DFT results

formula  space group  case  functional  result  experimental value
tetragonal BiCuSeO  #129  external pressure of 8 GPa  PET-OMat-S+D3(BJ) (machine-learned potential)  lowest zone-centre optic mode frequency (negative when imaginary) 69.04 cm-1  -
cubic Co  #225  -  r2SCAN meta-GGA  C12 170.5 GPa; C44 165.1 GPa; highest spin moment of any atom 1.971 μ_B; Hill-averaged Poisson ratio 0.280; polycrystalline P-wave velocity 6.232 km s⁻¹; speed of sound (shear waves, polycrystal) 3.443 km s⁻¹  C12 160 GPa (298 K), C44 92 GPa (298 K), Poisson's ratio 0.337 (β (fcc), 298 K); Co (P63/mmc): longitudinal speed of sound 5.73 km/s (polycrystal), transverse speed of sound 3 km/s; Co (cubic close-packed (fcc), nanocrystalline, Fm-3m): ordered moment 1.8 μB (film, 21.6 nm, for Co, 300 K, SQUID magnetometry)
V4GeSi7  C2  -  revTPSS  DOS within ~0.4 eV of EF 0.491 states/eV per atom  -
trigonal SiGe₁₁  #156  -  DFT (PBEsol)  bulk modulus K 69 GPa  -